DFT results

compound  symmetry  case  method  mean atomic volume [Å3/atom]  measured
Hg3SeTe2  C222  -  DFT (r2SCAN)  33.6  -
CdHg3Te4  P-4m2  -  Stillinger-Weber (force field)  33.8  -
TiO2  P3121  -  MACE-MPA-0 (machine-learned potential)  19.7  TiO2 (P42/mnm): volume = 10.38 Å³/atom (diffraction)
half-Heusler titanium cobalt antimonide  F-43m  -  DFT (PBE)  17.0  -
Ge5Si6C5  Cm  at 8 GPa  DFT (LDA)  13.3  -
D022 VNi3  -  at 8 GPa  DFT (PBE)  10.8  VNi3 (I4/mmm) at ambient pressure: volume = 11.14 Å³/atom (diffraction)
MgLaInO4  I4mm  -  DFT (r2SCAN)  12.6  -
SnGe  P6_3/mmc  -  DFT (r2SCAN)  24.1  -